First-principles data

tetragonal Ta4CoFe3 in I4/mmm
functional: MACE-MPA-0 (machine-learned potential)
remark: without LO-TO splitting
maximum zone-center phonon frequency (no LO-TO splitting): 176 1/cm

Sr3Bi2O4Te2 in R-3m
functional: PBEsol
calculated bandgap: 0.71 eV

BiTiF6 in R-3
functional: PBEsol
average volume per atom: 16.5 Å3/atom

orthorhombic Sr2B2O5 (strontium pyroborate) in Immm
functional: r2SCAN
formation enthalpy: -2.97 eV atom⁻¹

cubic La6In2N in Fm-3m
functional: PBEsol+SOC
electronic DOS in a window of about ±0.2 eV centered on the Fermi energy: 0.963 states/eV per atom

ilmenite-type calcium stannate, under +0.75% shear between [1-100] and [11-20]
functional: PBEsol
strong-absorption onset (α = 10 μm⁻¹): 4.049 eV
reflectance at 589 nm: 12.26 %
n(589 nm): 2.078
k (589 nm): 0.000
n(193 nm): 2.429
k (193 nm): 0.535

monoclinic C20H12N4S4 in C2/c, pressurized to 2 GPa
functional: r²SCAN+D3(BJ)
unit-cell edge length a: 10.80 angstrom
unit-cell edge length b: 8.452 angstrom
c-axis length: 17.53 angstrom
density: 1.857 g cm⁻³
mean nearest-neighbor separation: 1.251 angstrom
distance from sulfur to the closest atom in its first coordination shell: 1.606 angstrom
experiment: C20H12N4S4 (C2/c): a = 11.796, b = 8.562, c = 18.814 Å (single crystal, 293 K, single-crystal X-ray diffraction, on the paper's own axes)

monoclinic In5AlP6 in Pm, (010) biaxial strain, ε = +2.25%
functional: HSE06
average volume per atom: 25.5 Å3/atom

orthorhombic TaRu3 in Pmm2
functional: MACE-MPA-0 (machine-learned potential)
formation enthalpy: -0.13 eV atom⁻¹

cubic YAs (yttrium arsenide) in Pm-3m, keeping the YSb lattice
functional: rMS-RPBEl
electronic DOS in a window of about ±0.2 eV centered on the Fermi energy: 0.446 states/eV per atom

monoclinic La2YCu3O6 in C2/m, (001) biaxial strain, ε = -1.5%
functional: PBEsol
longest O–neighbour distance in the first coordination sphere: 1.802 angstrom
out-of-plane strain normal to (001): 1.948 %

C5H12N2S in P21/c, at 2 GPa
functional: r²SCAN+D4
hole conductivity effective mass (directional harmonic mean): 3.086 m₀

Fe5Sn in P-3m1
functional: PBEsol
average volume per atom: 12.4 Å3/atom

RhCoAl2 in Pm-3m
functional: PBEsol
electronic DOS in a window of about ±0.4 eV centered on the Fermi energy: 0.377 states/eV per atom
spin polarization near the Fermi level: 7.86 %
largest single-site spin moment (m_max): 0.351 μB
total energy with respect to the Fm-3m-ordered phase: -12.56 meV per atom

Pb2GeO4 in P21/c
functional: r2SCAN
density: 8.089 g cm⁻³
mean nearest-neighbor separation: 1.923 angstrom
unit-cell edge length a: 5.936 angstrom
unit-cell edge length b: 7.495 angstrom
c-axis length: 11.58 angstrom
conventional unit-cell parameter β: 118.6 °

cubic AlN (aluminum nitride) in F-43m, pressurized to 3 GPa
functional: HSE06
remark: doubtful
hole conductivity effective mass (directional harmonic mean): 0.659 m₀

MnGa2S2Se2 in P1
functional: PBEsol
magnetization M: 0.71 Bohr magnetons per atom

orthorhombic IrPtCuAl3 in Pmm2
functional: HSE06
electronic DOS in a window of about ±0.2 eV centered on the Fermi energy: 0.365 states/eV per atom

orthorhombic Nb3B4 in Immm
functional: optB86b-vdW
average volume per atom: 10.5 Å3/atom
experiment: volume = 10.97 Å³/atom (diffraction)

orthorhombic ordered In1.5Al0.5O3 in Cmc21
functional: PBEsol
remark: without LO-TO splitting
maximum zone-center phonon frequency (no LO-TO splitting): 770 1/cm

hexagonal NdRh6Ge4 in P-6m2, pressurized to 12 GPa
functional: PBEsol
electronic DOS in a window of about ±0.4 eV centered on the Fermi energy: 0.386 states/eV per atom

cubic MgIn3 in Pm-3m
functional: PET-OMat-S (machine-learned potential)
average volume per atom: 25.3 Å3/atom

hexagonal Zr3Ti3Sn2Si in P-62m
functional: PBEsol
formation enthalpy: -0.68 eV atom⁻¹

tetragonal Zr5Ni2Pt in P-4m2
functional: PBEsol
formation enthalpy: -0.34 eV atom⁻¹

orthorhombic Cu2PtNiAl4 in Pmmm
functional: HSE06
remark: doubtful: it includes the strain energy of another functional's geometry
total energy with respect to the P4/mmm-ordered phase: 11.10 meV per atom

monoclinic ordered Sn0.5Ge0.5 in C2/m, (001) biaxial strain, ε = +1.6%
functional: EV93
electronic DOS in a window of about ±0.2 eV centered on the Fermi energy: 0.014 states/eV per atom

rhombohedral AuPd4Sb in R-3m
functional: HSE06
calculated bandgap: 0.00 eV

orthorhombic Sc2TaCo in Imm2
functional: PBEsol
remark: without LO-TO splitting
maximum zone-center phonon frequency (no LO-TO splitting): 258 1/cm

Sn2SSe3 in Cm, Cm order with 50% unlike pairs
functional: rVV10
average volume per atom: 32.0 Å3/atom

orthorhombic InGeBi in Pnma
functional: MACE-MPA-0 (machine-learned potential)
remark: without LO-TO splitting
maximum zone-center phonon frequency (no LO-TO splitting): 115 1/cm

rhombohedral PbIn2SnO6 in R-3
functional: r2SCAN
calculated E_g^dir: 2.359 eV

monoclinic FeCo2Pt5Ni2 in P2/m
functional: r2SCAN
remark: without LO-TO splitting
maximum zone-center phonon frequency (no LO-TO splitting): 249 1/cm